InAlO3 [R3c, No. 161], -2% biaxial strain parallel to (10-10) | PBEsol | energy difference ΔE with respect to the unstrained lattice: 8.425 meV/atom | mean in-plane normal stress in the tension-positive convention: -6.687 GPa
CaLa2O4 [Cmcm] | SevenNet-l3i5 (machine-learned potential) | lowest q = 0 optical phonon frequency ν_opt (minus sign if imaginary): -79.45 cm^-1
V4AuAlB2 [P-6m2, No. 187] | HSE06 | C33: 315.2 GPa | C44: 99.71 GPa | Voigt-Reuss-Hill Poisson ratio ν_VRH: 0.268 | polycrystalline longitudinal elastic wave velocity vl: 6.500 km s⁻¹ | speed of sound (shear waves, polycrystal): 3.658 km s⁻¹ | Debye temperature (elastic): 523.0 K
Ti3S [P6322] | PBEsol | compression modulus: 129 GPa
Ti6In2O [Fm-3m, No. 225] | MACE-MPA-0 (machine-learned potential) | mean atomic volume: 16 Å^3/atom
Sc3Li4 [I4/mmm, No. 139] | r²SCAN | mean atomic volume: 21 Å^3/atom
AgSn2Sb [Imma, No. 74] | PET-MAD-S 1.6 (machine-learned potential) | compression modulus: 57 GPa
AlB3NP3 [Pm] | MACE-MPA-0 (machine-learned potential) | lowest q = 0 optical phonon frequency ν_opt (minus sign if imaginary): 139.9 cm^-1
B4P3As [R3m] | r²SCAN | electron effective mass m*: 0.30 m0
NaBi [P63/mmc, No. 194] | r²SCAN (remark: doubtful) | D(E) averaged from about 0.2 eV below to about 0.2 eV above EF: 0.457 states/eV per atom
K4SnPb3Br12 [I4/m, No. 87] | HSE06 | theoretical VBM–CBM gap: 2.2 eV
Ce2NOCl [P3m1, No. 156], P3m1-ordered, unlike-pair fraction 50% | PBEsol | theoretical VBM–CBM gap: 0.0 eV
ZrV2N [Cmmm], at 5 GPa | r²SCAN | longest Zr–neighbour distance in the first coordination sphere: 2.271 Å | volume change: -2.534 %
MgPd5Sn [P4/mmm, No. 123] | rVV10 | lowest q = 0 optical phonon frequency ν_opt (minus sign if imaginary): 82.07 cm^-1
Ir4CuNi3 [Fmm2, No. 42] | r²SCAN | lattice parameter a: 5.335 Å | unit-cell parameter b: 8.605 Å | c-axis lattice parameter: 8.875 Å | mass density: 16.44 g/cc | avg. NN distance rNN: 2.568 Å
iridium monosilicide [Pm-3m, No. 221] | LDA | mean atomic volume: 13 Å^3/atom; vs experiment: IrSi (Pnma): volume = 13.99 Å³/atom (diffraction)
Ti5IrGa2 [I4/mmm, No. 139] | HSE06 | theoretical VBM–CBM gap: 0.0 eV
PtBiSe [Pmn21, No. 31] | PET-MAD-S 1.6 (machine-learned potential) | Voigt–Reuss–Hill shear modulus: 25.25 GPa | Hill-averaged Young's modulus: 69.25 GPa | Voigt-Reuss-Hill Poisson ratio ν_VRH: 0.371 | polycrystalline longitudinal elastic wave velocity vl: 3.329 km s⁻¹ | speed of sound (shear waves, polycrystal): 1.507 km s⁻¹ | Debye temperature (elastic): 175.3 K
CaAu4In2 [I4/mmm, No. 139] | HSE06 | theoretical VBM–CBM gap: 0.0 eV
GaAl4BP6 [Cm, No. 8], uniaxial [010] strain of +3% | GFN1-xTB (tight binding) | energy difference ΔE with respect to the unstrained lattice: 5.711 meV/atom | uniaxial stress σ (positive in tension): 2.994 GPa
Gd2CN2O2 [P-3m1, No. 164], lattice fixed to that of Nd2CN2O2 | PBEsol | theoretical VBM–CBM gap: 2.6 eV
MgZrBi [P4/nmm, No. 129] | PET-OMat-S (machine-learned potential) | mean atomic volume: 25 Å^3/atom
V3MoC4 [P4/mmm, No. 123] | r²SCAN | lattice parameter a: 2.980 Å | c-axis lattice parameter: 8.393 Å | mass density: 6.613 g/cc | avg. NN distance rNN: 2.057 Å
HfNbCGe [P-3m1, No. 164] | r²SCAN | D(E) averaged from about 0.2 eV below to about 0.2 eV above EF: 0.364 states/eV per atom